Computed values

compound & symmetry & case & method & result & experiment \\
\hline
InS (indium monosulfide) & P-3m1 & - & r2SCAN+rVV10 & volume 26.3 Å³/atom & InS (Pnnm): volume 23.29 Å³/atom (diffraction) \\
W5Al3 intermetallic & P4/mmm & (110) slab & r²SCAN & surface energy 1.88 J/m2 & - \\
Li2Zn2InGaP4 & P-4m2 & - & HSE & volume 18.6 Å³/atom & - \\
Na2LiTaNb2O6 & P-6m2 & - & r2SCAN, harmonic & lowest optical phonon at Γ (negative if imaginary) by r2SCAN 29 cm⁻¹; highest phonon at Γ without the LO shift by r2SCAN 710 cm⁻¹; lowest phonon among the waves that double the cell (negative if imaginary) by r2SCAN -19 cm⁻¹; most imaginary phonon (negative, or 0 if there is none) by r2SCAN -19 cm⁻¹; top of the phonon spectrum by r2SCAN 710 cm⁻¹ & - \\
Y3NTe3 & P2_1/c & - & strained cells' stresses (r2SCAN+rVV10) & longitudinal modulus, as AMSET was given it 86 GPa & - \\
MoBO3 & P-6m2 & no spin & HSE & calculated least direct gap 1.26 eV; density 4.24 g/cm³ & - \\
CoB (cobalt monoboride) & F-43m & - & r2SCAN+rVV10 & bulk modulus 185 GPa & - \\
Hf3TaN2 & P-3m1 & - & r²SCAN & density 13.87 g/cm³; energy above competing phases 50 meV/atom; cohesive energy 7.40 eV/atom; states at Fermi level 0.23 per eV per atom & - \\
rubidium cadmium aluminum telluride (RbCdAlTe3) & C2/c & - & HSE & calculated band gap 2.50 eV & - \\
Zn2SnSiP4 & I-4 & - & HSE & calculated band gap 1.95 eV & - \\
lithium calcium niobium oxide (LiCaNb2O6) & R3 & - & GGA-PBEsol & density 4.67 g/cm³; energy above competing phases 60 meV/atom; states at Fermi level 0.22 per eV per atom & - \\
potassium sodium aluminum telluride (KNaAl2Te4) & P4/mcc & - & r²SCAN & energy of formation -0.89 eV/atom & - \\